Computed values

When a Ni5Cu(110) slab in P4/mmm (6.9-Å-thick slab) is calculated with PBEsol, the magnetic moment is 0.49 Bohr magnetons per atom.
When a CoPd2(001) slab in I4/mmm (16.6-Å-thick slab) is calculated with r2SCAN, the magnetic moment is 0.91 Bohr magnetons per atom.
When Ni8Cu3 in C2/m is calculated with PBEsol, the magnetic moment is 0.36 Bohr magnetons per atom.
We ran OFR2 on NdCo2As2 in I4/mmm and found that its magnetic moment is 0.99 Bohr magnetons per atom.
We ran BEEF-vdW on a (11-20)-oriented film of PtFeO2 (thickness t ≈ 8 Å (ordered-cell indices), Co substitution at the outermost Fe sites) and found that its magnetic moment is 0.36 Bohr magnetons per atom.
When CoNiMn2 in P4/mmm is calculated with LDA, the magnetic moment is 2.14 Bohr magnetons per atom.
We ran HSE12 on a (10-10)-oriented film of Zr2NiZn3 (thickness ≈ 9 Å, indices referred to the ordered cell) and found that its magnetic moment is 0.36 Bohr magnetons per atom.
When a MoMn2Ga(110) slab in Fm-3m (4.1-Å-thick slab) is calculated with PBEsol (remark: doubtful), the magnetic moment is 0.82 Bohr magnetons per atom.
When Ba2TbSbO6 in Fm-3m is calculated with TASK, the magnetic moment is 0.60 Bohr magnetons per atom.
When PrCuSb2 in P4/nmm is calculated with LDA (VWN), the magnetic moment is 0.49 Bohr magnetons per atom. In experiments on PrCuSb2 (P4/nmm), the saturation moment per atom is 0.35 μB (layered tetragonal, single crystal, in a saturating field, along c, 3 K, SQUID magnetisation).
When a Ru3Ir2Co(10-10) slab in P-3m1 (6.9-Å-thick slab) is calculated with PBEsol, the magnetic moment is 0.25 Bohr magnetons per atom.
When a FrRuF6(11-20) slab in R-3m (8.1-Å-thick slab) is calculated with HISS, the magnetic moment is 0.38 Bohr magnetons per atom.